Computed values

crystal & symmetry & system & method & remark & result & expt. \\
\hline
xenon(II) fluoride (XeF$_2$) & I4/mmm & uniaxially strained by +0.75% along [001] & mBEEF & - & calculated band gap E$_g$ 3.7 eV & - \\
InAl$_2$P$_2$As & P3m1 & at the lattice parameters of GaAl$_2$P$_2$As & MVS & - & harmonic average of the effective mass of holes over crystal directions 0.393 m_e & - \\
CoNiAl & P3m1 & - & vdW-DF-cx & - & magnetic moment 0.6 μB/atom & - \\
Au2ZnSnS4 & P-42c & - & WC & doubtful: it includes the strain energy of another functional's geometry & formation energy from the elements -0.2 eV per atom & - \\
hafnium germanate (HfGeO$_4$) & Cmmm & -3.6% equibiaxial strain in (100) & DFT-HSE06 & - & absorption edge at α = 10 μm⁻¹ 6.743 eV; reflectance (589 nm) 10.34 %; refractive index at 589 nm 1.948; extinction coefficient κ (λ = 589 nm) 0.000; extinction coefficient κ (λ = 193 nm) 0.130 & - \\
Nb$_3$S$_2$Te$_4$ & P3m1 & - & DFT (LDA) & - & DOS within ~0.2 eV of E$_F$ 1.151 states/eV per atom & - \\
Ta$_2$Ir$_5$Mn & Amm2 & - & PET-OMat-S (machine-learned potential) & without LO-TO splitting & highest phonon wavenumber at q = 0 (without LO–TO splitting) 229 cm-1 & - \\
SrHOCl & P6$_3$mc & +2.25% equibiaxial strain in (11$\bar{2}$0) & mBJ & - & m$_e$* 0.51 m_e & - \\
Pd$_8$TeSe & C2 & - & HSE03 & - & DOS within ~0.2 eV of E$_F$ 0.519 states/eV per atom & - \\
Al6Si5 & R-3c & - & DFT-r2SCAN & - & bulk modulus 82 GPa & - \\
Pt$_3$Ni$_4$Cu & I4/mmm & - & rMS-RPBEl & doubtful: it includes the strain energy of another functional's geometry & formation energy from the elements -0.1 eV per atom & - \\
H3Se2 & P1 & - & DFT (LDA) & doubtful: it includes the strain energy of another functional's geometry & formation energy from the elements 0.0 eV per atom & - \\
CdI$_3$ & C2 & biaxially strained by +2.4% in the (100) plane, cell otherwise fixed & DFT-HSE06 & - & calculated direct gap E$_g$,dir 2.896 eV; median photon energy of the optical transitions 6.322 eV & - \\
Ca$_2$CoCuO$_4$ & Immm & Immm configuration, 100% heteroatomic pairs & DFT-r2SCAN & doubtful & magnetic moment 0.4 μB/atom & - \\
MoNi3 & Pm-3n & - & optB88-vdW & - & formation energy from the elements -0.1 eV per atom & - \\
Ag$_2$Al & Cmmm & uniaxially strained by +1% along [010] & DFT-r2SCAN & - & cell volume per atom 16 Å^3/atom & - \\
GeSeS & P4/mbm & - & HISS+SOC & - & cell volume per atom 21 Å^3/atom & - \\
AgCuSnTe$_3$ & P2$_1$/m & +1.6% axial strain along [100] at fixed cross-section & DFT-HSE06 & - & calculated band gap E$_g$ 0.0 eV & - \\
Hf$_2$TlC MAX phase & - & - & DFT-PBEsol & - & DOS within ~0.2 eV of E$_F$ 0.250 states/eV per atom & - \\
Ga$_2$Mg$_5$Bi & I4/mmm & +0.8% equibiaxial strain in (001) & DFT-r2SCAN & - & DOS within ~0.2 eV of E$_F$ 0.372 states/eV per atom; E$_{strain}$ 0.647 meV per atom; half-trace of the in-plane stress tensor (compression negative) 0.633 GPa & - \\
cobalt monoboride (CoB) & Pnma & - & DFT-r2SCAN & - & cell volume per atom 8 Å^3/atom & volume 7.86 Å³/atom (diffraction) \\
AgAu$_2$InSn$_2$ & P$\bar{4}$m2 & - & WC & - & DOS within ~0.2 eV of E$_F$ 0.336 states/eV per atom & - \\
CaTi2O4 & Cmcm & - & GFN1-xTB (tight binding) & - & DOS within ~0.4 eV of E$_F$ 1.324 states/eV per atom & - \\
K2NbVS4 & P-6m2 & - & SevenNet-l3i5 (machine-learned potential) & without LO-TO splitting & highest phonon wavenumber at q = 0 (without LO–TO splitting) 373 cm-1 & - \\
C$_3$H$_{12}$GaN & R3m & P = 8 GPa & DD-r²SCANH & - & calculated band gap E$_g$ 8.1 eV & - \\
chalcopyrite ZnSnAs2 & I-42d & -1.5% biaxial strain in the (001) plane & DFT-r2SCAN & - & calculated band gap E$_g$ 0.3 eV & unstrained ZnSnAs2 (I-42d): band gap 0.7 eV \\
AgBi$_3$S$_5$ & C2/m & +3% equibiaxial strain in (100) & DFT-PBEsol & - & E$_{strain}$ 8.169 meV per atom; half-trace of the in-plane stress tensor (compression negative) 1.775 GPa & - \\
Cu$_5$Pt$_7$ & P3m1 & at the lattice parameters of Cu$_5$Co$_7$ & DFT-PBEsol & - & mean NN distance 2.390 Å; avg. NN distance at the Pt site (12 neighbors) 2.521 Å & - \\
LuPb & I4$_1$/amd & - & DFT (LDA) & - & DOS within ~0.2 eV of E$_F$ 0.356 states/eV per atom; ⟨v$_F$⟩ 5.286 10⁵ m/s & - \\
PbGe3SSe3 & Cm & - & DFT-r2SCAN & doubtful: it relaxed to a cell whose proportions differ from the given one's by over 8% & polycrystalline shear wave velocity 1.787 km s⁻¹; Debye temperature derived from elastic moduli 202.7 K & - \\
RuGe & C2/m & - & rVV10 & - & formation energy from the elements 0.0 eV per atom & - \\
rhombohedral double perovskite Ba$_2$BiTaO$_6$ & - & P = 2 GPa & DFT-HSE06 & - & calculated band gap E$_g$ 3.6 eV & Ba2BiTaO6 (R-3): band gap 3.2 eV (film, 40 nm, optical absorption) \\